According to DFT (PBE), La2GaYO6 in R-3 (remark: doubtful) has an electron effective mass of 1.86 mₑ.

According to DFT (PBE), a two-dimensional (2D) nanosheet of Ta2W2Se3STe4 has an average nearest-neighbor distance of 2.577 Å, a distance between the outermost atomic planes of 3.904 Å, a cell parameter a of 6.970 Å, a unit-cell parameter b of 12.04 Å and an avg. NN distance at the W site (6 neighbors) of 2.650 Å.

At the r2SCAN meta-GGA level, CuIn2 in P-3m1 shows a minimum optical phonon frequency ω_min at the Γ point (imaginary modes negative) of 57.61 cm-1.

At the DFT-LDA level, tetragonal YC2 in I4/mmm (+2% biaxial strain in the (100) plane) shows a DOS within ~0.2 eV of EF of 0.273 states/eV per atom and a mean Fermi velocity ⟨vF⟩ of 9.015 10⁵ m/s.

According to DFT-LDA, VMoN2 in P-6m2 has an atomic volume of 9.0 Å³ per atom.

According to PET-MAD-S 1.6 (machine-learned potential), Zn3O4 in Fd-3m has a polycrystalline shear modulus in the Voigt-Reuss-Hill approximation of 27.03 GPa, a modulus of elasticity (Hill average) of 76.58 GPa, an elastic stiffness constant C11 of 157.9 GPa, an elastic stiffness constant C12 of 150.7 GPa and an elastic stiffness constant C44 of 73.63 GPa.

At the rev-vdW-DF2 level, ZrTiS3Se in P3m1 (applied [1-100]–[0001] shear of +3.6%) shows a strain energy per atom of 1.084 meV/atom and a shear component of the stress tensor of 0.472 GPa.

At the WC level, HfTaSi in Ima2 (keeping the HfWSi lattice) shows a theoretical bandgap of 0.00 eV.

According to DFT (PBEsol), Zr2Al in I4/mcm has a DOS within ~0.2 eV of EF of 1.146 states/eV per atom.

According to PET-OMAD-S (machine-learned potential), rutile-type WO2 has a polycrystalline shear modulus in the Voigt-Reuss-Hill approximation of 134.5 GPa, a modulus of elasticity (Hill average) of 348.6 GPa, an elastic stiffness constant C11 of 394.6 GPa, an elastic stiffness constant C12 of 305.0 GPa, an elastic stiffness constant C13 of 166.4 GPa and an elastic stiffness constant C33 of 500.8 GPa.

According to DFT (PBEsol), BiScO3 in P4mm (under 12 GPa) has a cell parameter a of 3.803 Å, a lattice constant c of 4.387 Å, a mass per unit volume of 7.904 g/cm3, an average nearest-neighbor distance of 2.029 Å, a shortest Sc–neighbor distance in the first coordination shell of 1.922 Å and a maximum first-shell Sc–neighbour separation r_max of 1.994 Å.

According to rigid-ion Morse (force field), BaSr2Ti3O9 in P-3m1 has an elastic stiffness constant C44 of 80.08 GPa, a Poisson's ratio (Voigt–Reuss–Hill average) of 0.266, an aggregate compressional wave velocity VP of 7.332 km/s, a polycrystalline shear wave velocity of 4.142 km/s and a Debye temperature from elastic constants of 593.7 K.

According to HSE06@PBE, In3AlP2As2 in Cm (+4.5% biaxial strain in the (100) plane) (remark: doubtful: the step to a band edge, which was taken from another method's bands, may not hold here) has a theoretical minimum vertical band gap of 0.596 eV.

According to DFT (PBE), ordered InP0.2Sb0.8 in R3m has a formation energy from the elements of -0.11 eV/atom.

According to r2SCAN meta-GGA, Mg5ZnSe6 in Cmmm (remark: doubtful) has an electron effective mass of 0.27 mₑ.

According to DFT (PBEsol), ScRuFe2O6 in R3 (applied [0001]–[11-20] shear of +1.5%) (remark: doubtful) has a DOS within ~0.2 eV of EF of 0.395 states/eV per atom and a spin polarization near EF of -66.60 %.

According to PET-OMat-S+D3(BJ) (machine-learned potential), Na2SnTeO6 in R-3 has a polycrystalline shear modulus in the Voigt-Reuss-Hill approximation of 70.57 GPa, a modulus of elasticity (Hill average) of 181.2 GPa, an elastic stiffness constant C11 of 260.6 GPa, an elastic stiffness constant C12 of 92.62 GPa, an elastic stiffness constant C13 of 82.17 GPa and an elastic stiffness constant C33 of 225.4 GPa.

At the DFT (PBE) level, TiMoIr3Co3 in Pm shows a DOS within ~0.2 eV of EF of 0.712 states/eV per atom.

At the DFT (PBE) level, HfSnO4 in P-4m2 shows a mass per unit volume of 8.565 g/cm3, an average nearest-neighbor distance of 2.051 Å, a cell parameter a of 3.597 Å, a lattice constant c of 5.413 Å and an avg. NN distance at the Sn site (4 neighbors) of 2.060 Å.

According to DFT (PBEsol), a sheet of FeBiSbTe4 has a magnetization M of 0.55 μB per atom.

According to WC, CdZnSeTe in P3m1 (+1% biaxial strain in the (0001) plane) has a theoretical bandgap of 0.00 eV.

At the DFT (PBEsol) level, Li2TaNbSe6 in R3 shows a hole effective mass mh* harmonically averaged over directions of 0.452 mₑ.

According to DFT (PBEsol), WRu3O8 in Pmmm (+0.5% equibiaxial strain in (001)) has an atomic volume of 10.7 Å³ per atom.

According to GW (G₀W₀@PBE), AlBN2 in P-6m2 has a theoretical minimum vertical band gap of 3.737 eV.

According to SevenNet-l3i5 (machine-learned potential), NbCrC in P3m1 has an atomic volume of 12.3 Å³ per atom.

According to DFT (PBEsol), Pb2GaSbO6 in P4/mmm has a formation energy from the elements of -1.39 eV/atom.

According to SevenNet-l3i5 (machine-learned potential), WSe3 in P4/ncc has a formation energy from the elements of 0.03 eV/atom.

At the DFT (PBE) level, ordered Al0.25Ga0.75Sb in P-43m (-2.4% [111] uniaxial strain) shows a strain energy per atom of 4.754 meV/atom and a uniaxial stress (tension positive) of -2.084 GPa.

According to PBE0@PBE, ordered MoS1.5Se0.5 in P3m1 (-3% [0001] uniaxial strain) has a theoretical minimum vertical band gap of 2.425 eV.

According to optB88-vdW, ZrTe2 in P-3m1 (+2.25% equibiaxial strain in (0001)) has a minimum optical phonon frequency ω_min at the Γ point (imaginary modes negative) of 96.60 cm-1.

At the PET-OMAD-S (machine-learned potential) level, In2Te5 in I4/m shows a polycrystalline shear modulus in the Voigt-Reuss-Hill approximation of 15.94 GPa, a modulus of elasticity (Hill average) of 38.68 GPa, an elastic stiffness constant C11 of 42.95 GPa, an elastic stiffness constant C12 of 8.10 GPa, an elastic stiffness constant C13 of 12.38 GPa and an elastic stiffness constant C33 of 52.98 GPa.

According to DFT (PBE), γ''-Ni3Nb in I4/mmm has an atomic volume of 12.4 Å³ per atom. Measurements on Ni3Nb (I4/mmm) find a volume of 12.14 Å³/atom (diffraction).